Simulation summary

| formula | space group | system | method | remark | result | experiment |
|---|---|---|---|---|---|---|
| post-perovskite MgGeO₃ | - | - | PBEsol | - | cell parameter a 2.820 Å; length of lattice vector b 9.370 Å; c-axis length 6.945 Å | - |
| rhombohedral CdZn₃Sn₂O₈ | No. 166 | neutral Li in an interstitial position, 28-atom supercell, referenced to the pure elements | HSE06 | doubtful: it includes the strain energy of another functional's geometry | defect formation enthalpy ΔH_f -0.14 eV | - |
| (101̄0)-oriented β1-K₂UF₆ surface | - | film thickness 22.7 Å | HSE06 | - | electron affinity χ 1.62 eV | - |
| (010)-oriented orthorhombic HfPt₃Pd₄ surface | No. 71 | film thickness 4.0 Å | TM | - | computed bandgap 0.00 eV | - |
| IrCoPbO6 | P312 | neutral Pb interstitial, 27-atom cell | r2SCAN | - | mean density of states in a window of roughly ±0.4 eV centred on E_F 0.423 states/eV per atom | - |
| orthorhombic CaLa₂Cu₄Si₄ | No. 71 | - | r2SCAN | - | cell parameter a 4.133 Å; length of lattice vector b 4.243 Å; c-axis length 23.88 Å | - |
| SrRhAs | P213 | - | mBEEF | - | mean density of states in a window of roughly ±0.4 eV centred on E_F 0.309 states/eV per atom | - |
| tetragonal La₂MoO₆ | No. 142 | substitutional Se on the O site (4-fold site), on 1 of 24 sublattice sites | HSE06 | - | computed width of the largest electronic gap close to E_F 2.590 eV; computed energy gap between occupied and unoccupied states 2.590 eV | La2MoO6 (I41/acd): optical gap 3.65 eV (at an unstated temperature, by reflection spectroscopy, on a powder) |
| orthorhombic PbVO₃Cl | No. 62 | neutral Pb self-interstitial, 48-site supercell | DD-RSH-CAM | doubtful | computed width of the largest electronic gap close to E_F 3.723 eV | undoped PbVO3Cl (Pnma): band gap 2.25 eV (powder, diffuse reflectance) |
| Sc3Pt2Au | P4/mmm | neutral Au-on-Sc antisite (8-fold site), 24-atom cell | OFR2 | - | mean density of states in a window of roughly ±0.4 eV centred on E_F 0.548 states/eV per atom | - |
| (112̄0)-oriented hexagonal Ir₃Ni surface | No. 187 | film thickness 5.4 Å | BLYP | - | workfunction 4.17 eV | - |
| (100)-oriented tetragonal KNaNbOF₅ surface | No. 129 | film thickness 11.9 Å | r2SCAN | - | surface formation energy 0.29 J/m² | - |
| WB4 | P63/mmc | (10-10) surface, 5.1 Å film | r2SCAN | - | computed bandgap 0.00 eV | - |
| (001)-oriented orthorhombic WNiSi surface | No. 62 | film thickness 3.5 Å | r2SCAN | - | surface formation energy 2.51 J/m² | - |
| cubic Ba₂WAlO₆ | No. 225 | substitutional Zn on the Al site, on 1 of 4 sublattice sites | r2SCAN | - | substitution energy E_sub 2.05 eV | - |
| BaOsCoO6 | P312 | - | PBEsol | - | G_H 39.47 GPa; Hill Young's modulus E_H 104.8 GPa; elastic modulus C11 213.6 GPa; elastic modulus C12 115.1 GPa; elastic modulus C13 57.38 GPa; elastic modulus C33 109.6 GPa | - |
| La5Ir2O12 | C2/m | - | HSE12s | doubtful: a missing or small moment may come from starting with too little spin, or none | mean density of states in a window of roughly ±0.4 eV centred on E_F 0.195 states/eV per atom | - |
| orthorhombic GeSbTe | No. 52 | nanosheet, 1L | r2SCAN+D3(BJ) | - | nearest-neighbor distance averaged over all atoms 2.604 Å; height difference Δz between the highest and lowest atoms 3.660 Å; cell parameter a 5.479 Å; length of lattice vector b 11.13 Å | - |
| (100)-oriented tetragonal Sc₄SiSe₃ surface | No. 139 | film thickness 8.1 Å | HSE06 | - | computed bandgap 0.00 eV | - |
| CuGaSn | R-3m | - | PET-OMAD-S (machine-learned potential) | - | G_H 15.55 GPa; Hill Young's modulus E_H 43.50 GPa; elastic modulus C11 91.44 GPa; elastic modulus C12 61.61 GPa; elastic modulus C13 62.58 GPa; elastic modulus C33 86.98 GPa | - |
| orthorhombic SrSnO₃ | No. 62 | substitutional Ca on the Sr site, on 1 of 8 sublattice sites | MACE-MPA-0 (machine-learned potential) | - | substitution energy E_sub 0.06 eV | - |
| cubic perovskite TlMnCl₃ | - | substitutional Fe on the Mn site, on 1 of 6 sublattice sites | r2SCAN+rVV10 | - | net spin magnetization integrated over the cell 1 μ_B; largest on-site spin moment 4.480 μ_B | - |
| (112̄0)-oriented rhombohedral Sn₄GeTe₅ surface | No. 166 | film thickness 8.8 Å | LDA | - | computed bandgap 0.33 eV | - |
| trigonal ScGa₄AlN₆ | No. 156 | neutral Sc on the Ga site (site 1 of 4), 36-atom supercell, referenced to the pure elements | PET-OMat-S (machine-learned potential) | - | defect formation enthalpy ΔH_f -2.02 eV | - |